Calculated properties

Within r2SCAN, Ba<sub>2</sub>O<sub>8</sub>Si<sub>3</sub> [P2<sub>1</sub>/c] is found to have an ε(0) of 8.3. In experiments on it, the static permittivity is 8.2 (polycrystal, 98.6% dense, Hakki-Coleman resonator).